[SevenNet-0 (machine-learned potential)] Eu1 Ga2 Mg5 in Immm: Voigt–Reuss–Hill shear modulus = 14.03 GPa, modulus of elasticity (Hill average) = 37.14 GPa, Poisson's ratio (Voigt–Reuss–Hill average) = 0.324, polycrystalline longitudinal sound velocity = 3.856 km s⁻¹, shear sound speed (polycrystalline) = 1.967 km s⁻¹, elastic-constant Debye temperature TD = 228.6 K
[rSCAN] B2 cadmium(II) oxide: density of electronic states g(E) within roughly 0.2 eV on either side of the Fermi level = 0.265 states/eV per atom, mean Fermi velocity ⟨vF⟩ = 1.500 10⁵ m/s
[r2SCAN+D3(BJ)] Hf1 S3 Te3 Zr2 in Cm, (001)-plane biaxial strain: +2.4%, cell clamped out of plane: E_strain = 10.27 meV atom⁻¹, mean in-plane stress σ∥ (positive = tensile) = 2.557 GPa
[r2SCAN meta-GGA] cesium triiodide in R-3m: mean atomic volume = 75.7 A^3/atom [experiment: CsI3 (Pnma): volume = 47.45 Å³/atom (diffraction)]
[TASK] C10H8Br2Cl2N2Pd in P-1, under an applied pressure of 1 GPa: computed band-gap energy = 2.90 eV
[GGA-PBEsol] In1 Te4 Ti2 in P2/m, fixed Zr2InTe4 cell: elastic-constant Debye temperature TD = 173.6 K
[r2SCAN meta-GGA] C5 Cr1 Hf1 Ti3 in R3m: mean atomic volume = 10.2 A^3/atom
[HSE06 hybrid DFT] In1 O3 Sn1 in P-31m: computed band-gap energy = 2.20 eV
[PBEsol+D3(BJ)] strontium digallide in P6/mmm, uniaxial strain ∥ [1-100]: +1.5%: density of electronic states g(E) within roughly 0.2 eV on either side of the Fermi level = 0.494 states/eV per atom, mean Fermi velocity ⟨vF⟩ = 5.065 10⁵ m/s, E_strain = 2.075 meV atom⁻¹, applied uniaxial stress (σ > 0 for tension) = 1.661 GPa
[rev-vdW-DF2] B4 In1 N2 P3 in R3m: spectral reflectance at 589 nm = 30.09 %, real refractive index (589 nm) = 2.126, imaginary refractive index (589 nm) = 1.546, real refractive index (193 nm) = 2.470, imaginary refractive index (193 nm) = 2.092
[HSE06 hybrid DFT] La2 Sc1 Se9 Y3 in P3m1: computed band-gap energy = 1.84 eV
[AM05] Ba2SnOS3 in Immm (remark: doubtful): hole conductivity effective mass (directional harmonic mean) = 0.676 m_e
[SevenNet-0 (machine-learned potential)] Lu3 O1 Ti1 in Pm-3m: K0 = 77 GPa
[HSE12+SOC] Cd1 Mg2 Ti1 in P4/mmm: density of electronic states g(E) within roughly 0.2 eV on either side of the Fermi level = 0.463 states/eV per atom, mean Fermi velocity ⟨vF⟩ = 5.624 10⁵ m/s
[HSE06 hybrid DFT] Fe1 Y8 in P-62m: net spin moment = 0.22 μ_B/atom
[r2SCAN meta-GGA] Ru2RhNiAl4 in P4mm: ρ = 7.585 g/cc, mean NN distance = 2.535 Å, unit-cell edge length a = 2.976 Å, cell parameter along the c axis = 11.66 Å, Rh-site bond length averaged over the 14 nearest neighbours = 2.745 Å